DFT results

Within r2SCAN meta-GGA, Hf2Mn3Fe (space group R-3m) (+2% uniaxial strain along [0001]) is found to have a density of states within about 0.2 eV of the Fermi energy of 0.694 states/eV per atom, a spin polarization around the Fermi energy of 61.20 % and a maximum atom-resolved spin moment of 1.978 Bohr magnetons.

Within DFT (PBEsol), trigonal cesium bismuth bromide is found to have a calculated direct band gap of 2.408 eV. When Cs3Bi2Br9 (P-3m1) is measured, the optical gap is 2.6 eV (trigonal layered perovskite derivative, powder, UV-vis diffuse reflectance).

Within r2SCAN meta-GGA, rhombohedral Nb₄Ta (space group R3̄m, No. 166) is found to have a density of states within about 0.2 eV of the Fermi energy of 1.343 states/eV per atom.

Within TM, tetragonal Ru₂MoNb₃ (space group P4/mmm, No. 123) is found to have a formation energy of -0.2 eV atom⁻¹.

Within r²SCAN+rVV10, Sn4Te4SeS (space group P2/m) is found to have a lattice constant a of 7.174 Å, a unit-cell parameter b of 4.160 Å, a unit cell dimension c of 10.14 Å, a ρ of 6.225 g/cm3, a nearest-neighbor distance averaged over all atoms of 2.919 Å and a lattice parameter β (conventional cell) of 104.9 °.

LaLuV2O8 (space group I-4m2) (+1% biaxial strain in the (001) plane) was studied in HSE06 hybrid DFT, where its calculated direct band gap equals 4.654 eV, its energy relative to the unstrained structure equals 1.801 meV per atom and its mean in-plane stress σ_∥ (positive = tensile) equals 2.018 GPa.

orthorhombic Al₂ZnNi₅ (space group Cmmm, No. 65) was studied in HISS, where its density of states within about 0.2 eV of the Fermi energy equals 0.175 states/eV per atom.

Within MACE-MPA-0+D3(BJ) (machine-learned potential), triclinic Zr₂Mg₃Cs₂S₈ (space group P1̄, No. 2) is found to have a G_H of 14.80 GPa, a Young's modulus (Voigt–Reuss–Hill average) of 36.98 GPa, a VRH Poisson's ratio of 0.250, a polycrystalline P-wave velocity of 3.712 km s⁻¹, a polycrystalline transverse sound velocity of 2.144 km s⁻¹ and an elastic Debye temperature θ_D of 236.9 K.